crystal  symmetry  functional  remark  result  observed
hexagonal MnPtGa  -  BEEF-vdW  -  spin moment of Mn 3.81 μB  -
alpha-MnS  Fm-3m, #225  LAK  -  spin moment of Mn 4.38 μB  ordered moment = 5 μB (α, for Mn, 4.2 K)
cubic perovskite KMnF3  -  BLYP  -  spin moment of Mn 4.16 μB  ordered moment = 5.1 μB (perovskite, for Mn, neutron diffraction)
braunite (Mn7SiO12)  -  HSE  -  spin moment of Mn 4.27 μB  -
rutile MnF2  P42/mnm  PBE+U  -  spin moment of Mn 4.28 μB  ordered moment = 4.98 μB (rutile, for Mn, extrapolated to 0 K)
BaMn2P2  I4/mmm, #139  r2SCAN0  -  spin moment of Mn 4.24 μB  ordered moment = 4.2 μB (ThCr2Si2-type tetragonal, powder, for Mn, neutron diffraction)
spinel MnFe2O4  Fd-3m  RPBE  -  spin moment of Mn 3.31 μB; spin moment of Fe 3.69 μB  ordered moment = 4.6 μB (spinel, for Mn, 4.2 K, tetrahedral A-site average, about 81% Mn, rest Fe, neutron diffraction), ordered moment = 4.6 μB (spinel, for Fe, 4.2 K, octahedral B site, neutron diffraction)
spinel MnCr2S4  Fd-3m  r2SCAN+D3  D3 may have made this false  spin moment of Mn 4.10 μB; spin moment of Cr 2.77 μB  ordered moment = 4.7 μB (for Mn, at 4.2 K, by neutron diffraction), ordered moment = 3 μB (powder, for Cr, 4.2 K, neutron diffraction)